{"formula": "monoclinic NaMnF4", "sg": "P2_1/c, #14", "xc": "DFT (PBE)", "ΔHf [eV atom⁻¹]": -2.58}
{"formula": "tetragonal InTe", "sg": "I4/mcm, #140", "xc": "DFT-LDA", "remark": "doubtful: it includes the strain energy of another functional's geometry", "ΔHf [eV atom⁻¹]": -0.27, "experimental value": "formation enthalpy = -71.2 kJ/mol (298.15 K, direct synthesis in a calorimetric bomb)"}
{"formula": "orthorhombic Pb2Ti2O5S", "sg": "Amm2, #38", "xc": "r2SCAN+rVV10", "ΔHf [eV atom⁻¹]": -2.33}
{"formula": "cubic Li4Mg4AsP3", "sg": "P-43m, #215", "xc": "MACE-MPA-0 (machine-learned potential)", "ΔHf [eV atom⁻¹]": -0.76}
{"formula": "monoclinic Co3NiGeSi3", "sg": "Pm, #6", "xc": "DFT-LDA", "ΔHf [eV atom⁻¹]": -0.48}
{"formula": "spinel LiTi2O4", "sg": "Fd-3m, #227", "xc": "DFT (PBEsol)", "ΔHf [eV atom⁻¹]": -2.97}
{"formula": "monoclinic Sn3S2Se4", "sg": "Cm, #8", "xc": "AM05", "remark": "doubtful: it includes the strain energy of another functional's geometry", "ΔHf [eV atom⁻¹]": -0.41}
{"formula": "rock-salt ScS", "xc": "MACE-MPA-0 (machine-learned potential)", "ΔHf [eV atom⁻¹]": -1.88, "experimental value": "formation enthalpy = -413 kJ/mol, or -2.14 eV/atom (NaCl type, 298 K)"}
{"formula": "NbWTe4", "sg": "Pmn21", "xc": "DFT (PBEsol)", "ΔHf [eV atom⁻¹]": -0.30}
{"formula": "orthorhombic NbVSn2O8", "sg": "Immm, #71", "xc": "r2SCAN meta-GGA", "ΔHf [eV atom⁻¹]": -2.37}
{"formula": "ScInAlBP4", "sg": "Cm", "xc": "DFT (PBEsol)", "ΔHf [eV atom⁻¹]": -0.32}
{"formula": "InGa3Al2N6", "sg": "P3m1", "xc": "SCAN", "remark": "doubtful: it includes the strain energy of another functional's geometry", "ΔHf [eV atom⁻¹]": -0.78}
{"formula": "orthorhombic TiPtSi2", "sg": "Pmn2_1, #31", "xc": "r2SCAN meta-GGA", "remark": "doubtful: it includes the strain energy of another functional's geometry", "ΔHf [eV atom⁻¹]": -0.55}
{"formula": "B2 YRh", "sg": "Pm-3m", "xc": "DFT (PBEsol)", "ΔHf [eV atom⁻¹]": -0.83, "experimental value": "formation enthalpy = -152 kJ/mol (298 K, high temperature calorimetry)"}
{"formula": "monoclinic TaWO3", "sg": "Cm, #8", "xc": "DFT (PBEsol)", "ΔHf [eV atom⁻¹]": -1.94}
{"formula": "trigonal Ge2Al2S5", "sg": "P-3m1, #164", "case": "two-dimensional (2D) nanosheet, thickness 1 layer", "xc": "rev-vdW-DF2", "ΔHf [eV atom⁻¹]": -0.75}
{"formula": "rhombohedral GeSb2S2Te2", "sg": "R3m, #160", "case": "two-dimensional (2D) nanosheet, thickness 1 layer", "xc": "rev-vdW-DF2", "ΔHf [eV atom⁻¹]": -0.14}
{"formula": "trigonal CdBrI", "sg": "P3m1, #156", "xc": "PBE+D3(BJ)", "ΔHf [eV atom⁻¹]": -0.95}
{"formula": "rhombohedral MgGeO3", "sg": "R32, #155", "xc": "SevenNet-0 (machine-learned potential)", "ΔHf [eV atom⁻¹]": -2.10, "experimental value": "MgGeO3 (phase not stated): formation enthalpy = -1208.3 kJ/mol (298 K)"}
{"formula": "AgCdIn", "sg": "Fmmm", "xc": "AM05", "remark": "doubtful: it includes the strain energy of another functional's geometry", "ΔHf [eV atom⁻¹]": -0.02}
{"formula": "tetragonal Bi2O2Se", "sg": "I4/mmm, #139", "xc": "PBE+D3(BJ)", "remark": "doubtful: it includes the strain energy of another functional's geometry", "ΔHf [eV atom⁻¹]": -1.03, "experimental value": "formation enthalpy = -437.7 kJ/mol (298 K, temperature dependence of measured decomposition pressure)"}
{"formula": "orthorhombic Hf3Co2Ge3", "sg": "Cmcm, #63", "xc": "SevenNet-l3i5 (machine-learned potential)", "ΔHf [eV atom⁻¹]": -0.68}
{"formula": "hexagonal AlZr", "sg": "P-6m2, #187", "xc": "SevenNet-0 (machine-learned potential)", "ΔHf [eV atom⁻¹]": -0.30, "experimental value": "AlZr (Cmcm): formation enthalpy = -106 kJ/mol (Knudsen effusion)"}
{"formula": "tetragonal K2BrI", "sg": "P4/mmm, #123", "xc": "DFT (PBE)", "ΔHf [eV atom⁻¹]": -1.65}